crystal; space group; case; theory; remark; calculated smallest direct gap [eV]; lab value
CdSiBi2; I-42d; (110) surface, 11.5 Å film; HSEsol; -; 0.655; -
SnGe₄STe₄; R3m, no. 160; (11-20) slab, film 4.2 angstroms in thickness; DFT (PBE); -; 0.845; -
Pt3S2Se4; C2/m; sheet, 1 layer; PBE+D3(BJ); -; 1.472; -
M'-YTaO4; P2/c; (010) surface, 5.4 Å film; HSE06@PBE; -; 6.632; bulk YTaO4 (C2/c): band gap 5.0 eV (transmittance)
wurtzite boron phosphide; -; (10-10) slab, film 16.5 angstroms in thickness; HSE06 hybrid DFT; -; 2.232; BP (F-43m): smallest direct gap 4.25 eV (film, photo- and electroreflectance)
rh-indium(III) oxide; -; (0001) slab, film 4.9 angstroms in thickness; HSE06@PBE; -; 2.659; bulk In2O3 (Ia-3): band gap 2.6 eV
Zn₂SSe; Pmc2₁, no. 26; -; HSE06@PBE; -; 2.583; -
CoSbO₄; Imma, no. 74; (110) slab, film 6.3 angstroms in thickness; HSE03; -; 2.771; -
SnGe3; P-3m1; (10-10) surface, 14.4 Å film, hydrogen-capped; DFT (PBEsol); doubtful: the gap is so narrow that the bands may be crossed or inverted; 0.102; -
SnGeN₂; Ima2, no. 46; (010) slab, film 11.5 angstroms in thickness; HSE06@PBE; -; 1.656; -
alpha-germanium monosulfide; -; atomically thin sheet, 2 ML; revPBE; -; 1.495; bulk GeS (Pnma): smallest direct gap 1.59 eV (single crystal, 295 K, photoreflectance)
In₂AlSb₃; P3m1, no. 156; (11-20) slab, film 9.1 angstroms in thickness; HSE06@PBE; -; 1.530; -
AlBN₂; P3m1, no. 156; (11-20) slab, film 10.0 angstroms in thickness; DFT (PBEsol); -; 2.679; -
GaAl₄Sb₅; Imm2, no. 44; (100) slab, film 8.7 angstroms in thickness; SCAN; -; 0.921; Al0.8Ga0.2Sb (alloy, F-43m): band gap 1.49 eV (300 K, cast ingot, p-type 8.6e17 to 2.8e18 cm-3, optical)
BeZn₂S₂Se; P3m1, no. 156; (11-20) slab, film 7.5 angstroms in thickness; HSE06@PBE; -; 3.673; -
LiBSe2; P3m1; (11-20) surface, 8.8 Å film; HSE06@PBE; -; 2.199; -
TiO2; Pnma; (001) surface, 4.5 Å film; DFT (PBEsol); -; 2.231; bulk TiO2 (anatase, I41/amd): smallest direct gap 3.5 eV
TlGaSe2; I4/mcm; (100) surface, 7.8 Å film; DFT (PBE); -; 0.996; -
HfTiCo₂Sb₂; R3m, no. 160; -; HSE06 hybrid DFT; -; 1.693; -
magnesium germanium nitride; P3m1, no. 156; (11-20) slab, film 9.7 angstroms in thickness; PBE+D3(BJ); -; 0.717; MgGeN2 (Pna21): band gap 4.28 eV (film, optical transmittance)
hexagonal-diamond Ge; P63/mmc; (11-20) surface, 6.0 Å film, hydrogen-capped; HSE06 hybrid DFT; -; 3.040; -
Ga₂AlAsSb₂; Imm2, no. 44; (100) slab, film 8.6 angstroms in thickness; HSE06@PBE; -; 1.078; -
PbCdS₂; R-3m, no. 166; (10-10) slab, film 6.9 angstroms in thickness; PBE0@PBE; -; 2.718; -
AgP2BiSe6; R-3; sheet, 3 layers; HSE06@PBE; -; 2.240; bulk AgP2BiSe6 (R-3): smallest direct gap 1.67 eV (20 K, micro-thermoreflectance)